NiCoRu₂Si₈ in R3m / r2SCAN / density of states within about 0.4 eV of the Fermi level 0.318 states/eV per atom
SnSi₅Ge₆ in Pm, +1.6% strain along the [100] axis, no transverse cell relaxation / r2SCAN / hole mass (harmonic mean over directions) 0.135 m_e / energy relative to the unstrained cell 2.722 meV/atom / uniaxial stress, positive in tension 2.510 GPa
SnHfO₄ in P2₁/m / r2SCAN (remark: doubtful) / hole mass (harmonic mean over directions) 4.330 m_e
Al₂YLuO₆ in R32, ε_biax = +1% in the (10-10) plane / PET-MAD-S 1.6 (machine-learned potential) (remark: doubtful: the cells may differ in a second way, such as a distortion that only some of them made, so their differences needn't come from the stated change) / energy relative to the unstrained cell -0.154 meV/atom / mean in-plane stress, positive in tension 2.373 GPa
BiGaInBr in P6₃mc / PBE+D3(BJ) / formation energy -0.25 eV/atom
HgCo₂Tm₂ in P4/mbm / PBE / formation energy -0.28 eV/atom
Ti₂HfPb₃O₉ in P-3m1 / optB86b-vdW / mean electron effective mass 0.70 m_e
Sn₅MgO₆ in Cm / r2SCAN+D3(BJ) / volume 17.0 Å³/atom
willemite-II trisilicon tetranitride, at a pressure of 6 GPa / LDA / mean electronic relative permittivity 4.666; vs experiment: Si3N4 (P63/m) at ambient pressure: electronic permittivity = 4
Bi₃SbTe₆ in R3m / PBE+D3(BJ) / volume 33.1 Å³/atom
Sc₂YN₃ in P-3m1, ε_biax = -1.6% in the (0001) plane / PBE / volume 12.3 Å³/atom
MgS₂ in P6₃/mmc / PBE (remark: doubtful) / mean electronic relative permittivity 6.079 / long-wavelength refractive index (mean over directions) 2.466
AlBN₂ in P3m1, ε_biax = -3% in the (0001) plane / PBEsol / hole mass (harmonic mean over directions) 1.145 m_e / energy relative to the unstrained cell 29.48 meV/atom / mean in-plane stress, positive in tension -20.44 GPa
WPt3Si4 in Pm / r2SCAN / density 12.16 g/cm³ / mean distance to the nearest neighbour 2.451 Å / lattice constant a 5.635 Å / lattice constant b 3.416 Å / lattice constant c 6.255 Å / β of the conventional cell 90.67 °
hexagonal lanthanum oxysulphide, shear strain of +2.25% between the [11-20] and [1-100] directions / PBE (remark: without LO-TO splitting) / highest zone-center phonon frequency 393 cm-1
CrYGe₃ in P6₃/mmc / PBEsol / lowest optical phonon at the zone centre (negative if imaginary) 58.13 cm⁻¹
Heusler Ni₂MnGe, uniaxial strain ∥ [001]: -1.5% / PBEsol / net magnetic moment 0.96 μB/atom
TiMoSi2 in Pmn21, +4.5% shear strain between [001] and [100] / vdW-DF2 / density of states within about 0.2 eV of the Fermi level 0.515 states/eV per atom
Co₃Fe in Pmm2, ε_biax = -1% in the (001) plane / TPSS / density of states within about 0.2 eV of the Fermi level 1.034 states/eV per atom / mean Fermi velocity 2.372 10⁵ m/s / spin polarisation near the Fermi level -61.76 % / largest spin moment on one atom 2.408 μB
Cu₂Ir in I4/mmm, (110) in-plane biaxial strain of -1.5%, no out-of-plane cell relaxation / CHGNet 0.3.0 (machine-learned potential) / energy relative to the unstrained cell 7.784 meV/atom / mean in-plane stress, positive in tension -6.957 GPa
NiPdGeSi in Pmn2₁ / PBE / density of states within about 0.2 eV of the Fermi level 0.276 states/eV per atom
Ruddlesden-Popper distrontium titanate in I4/mmm / SevenNet-0 (machine-learned potential) (remark: without LO-TO splitting) / highest zone-center phonon frequency 543 cm-1; vs experiment: highest zone-centre phonon = 578 cm⁻¹ (powder, Raman)
Ge7Si3 in R3m, -3% uniaxial strain along [11-20] / PBEsol / volume 21.5 Å³/atom
Si₃Ge₂Sn in P3m1, ε_biax = +1% in the (0001) plane / r2SCAN / volume 23.6 Å³/atom
Ga2AlPAs2 in P3m1 / r2SCAN / volume 22.0 Å³/atom
Hg₂BaAs₂ in I4/mmm, uniaxial strain ∥ [110]: -1.2% / PBEsol / lattice constant a 4.515 Å / lattice constant c 12.43 Å / density 9.023 g/cm³ / mean distance to the nearest neighbour 2.900 Å / shortest distance from Hg to its first shell of neighbours 2.875 Å / longest distance from Hg to its first shell of neighbours 3.212 Å
HfZr2TiO8 in Cm / PBE / volume 13.8 Å³/atom
AlCdZr₄C₂ in P-6m2, ε_biax = +1.5% in the (0001) plane / PBEsol / calculated band gap 0.00 eV
Ta2NbSi6 in C222, +2.4% biaxial strain in the (001) plane, other dimensions held / PET-OMAD-S (machine-learned potential) / energy relative to the unstrained cell 18.97 meV/atom / mean in-plane stress, positive in tension 8.355 GPa
Hg₂AgAu in Fm-3m / MACE-MPA-0 (machine-learned potential) / formation energy 0.09 eV/atom
BaSrZr2O6 in Imm2, at 4 GPa / r2SCAN / mean electron effective mass 0.66 m_e
ordered Zr₀.₂₅Ti₀.₇₅O₂ in P2, uniaxial strain ∥ [001]: +1.6% / r2SCAN / hole mass (harmonic mean over directions) 2.135 m_e / energy relative to the unstrained cell 2.181 meV/atom / uniaxial stress, positive in tension 4.082 GPa